PBEsol gives AlB2-type YB2 an average volume per atom of 12 Å3/atom. As measured, it has a volume of 12.12 Å³/atom (diffraction).
r2SCAN predicts that orthorhombic NbW2Mo3 [Cmm2] ((010) biaxial strain, ε∥ = +3%, ε⊥ = 0) has a calculated VBM–CBM gap of 0.0 eV.
EAM (force field) predicts that tetragonal Zr2PtAg [P4/mmm] (remark: doubtful: it relaxed to a cell whose proportions differ from the given one's by over 8%) has an average volume per atom of 20 Å3/atom.
PET-OMat-S (machine-learned potential) predicts that beta-tin Si [I41/amd] has a lowest zone-center optical phonon frequency (negative if imaginary) of 122.2 1/cm.